Simulation summary

## Cs₂HgGeBr₆ in P4/mmm
MS2 results
density of states within about 0.4 eV of the Fermi level: 0.062 states/eV per atom

## BaSr₂Nb₃O₉ in P4/mmm
r²SCAN results
remark: doubtful
density of states within about 0.4 eV of the Fermi level: 0.241 states/eV per atom

## InAl₄ in I4/mmm
r²SCAN results
density of states within about 0.2 eV of the Fermi level: 0.400 states/eV per atom

## Mg₅ZnO₆ in P2/m, under uniaxial strain of -2.4% in the [001] direction
HSE06@PBE results
computed smallest direct gap: 5.479 eV

## SnSi5Ge6 in Pm
r²SCAN results
lattice constant a: 6.907 Å
lattice constant b: 3.984 Å
lattice constant c: 9.767 Å
density: 4.293 g/cm³
mean distance to the nearest neighbour: 2.410 Å
β of the conventional cell: 90.06 °

## SnSi₂GeO₈ in C2, under uniaxial strain of +3.6% in the [010] direction
GGA-PBEsol results
lowest optical phonon at the zone centre (negative if imaginary): 61.06 cm⁻¹

## In₃GaSe₃S in P3m1, under biaxial strain of -0.5% in the (0001) plane
PBE+D3(BJ) results
strain normal to the (0001) plane: 0.317 %

## Sc₅In₃N₈ in Pmm2, under uniaxial strain of +2.4% in the [010] direction
GGA-PBE results
energy relative to the unstrained cell: 4.376 meV/atom
uniaxial stress, positive in tension: 4.793 GPa

## ZnSe in P6₄22
DFT-LDA results
remark: without LO-TO splitting
top optical phonon: 249 cm-1
lab value: ZnSe (zinc blende, F-43m): highest zone-centre phonon = 205 cm⁻¹ (powder, 300 K, Raman scattering)

## Li₃Hg in Pm3̄m, in the unit cell of Ag₃Hg
GGA-PBEsol results
mean distance to the nearest neighbour: 2.920 Å
mean distance from the Li site to its 12 nearest neighbours: 2.920 Å

## MgZnAsI in P3m1
PBE+D3(BJ) results
mean electron mass: 0.06 m_e

## InB₃Sb₄ in P4̄3m
r2SCAN+D4 results
energy of formation: 0.5 eV/atom

## FeB-type TiSi in Pnma, +2% uniaxial strain along [100]
GGA-PBEsol results
density of states within about 0.2 eV of the Fermi level: 0.330 states/eV per atom

## Zr₂Ni in I4/mcm
optB88-vdW results
density of states within about 0.2 eV of the Fermi level: 1.057 states/eV per atom

## orthorhombic Ta₃N₅, under biaxial strain of -3.6% in the (001) plane, other dimensions fixed
GGA-PBE results
hole mass (harmonic mean over directions): 0.511 m_e
energy relative to the unstrained cell: 70.00 meV/atom
mean in-plane stress, positive in tension: -25.60 GPa

## marcasite-type RuAs₂ in Pnnm, under biaxial strain of +0.8% in the (001) plane
MS2 results
volume: 17 Å³/atom
lab value: unstrained RuAs2 (Pnnm): volume = 16.61 Å³/atom (diffraction)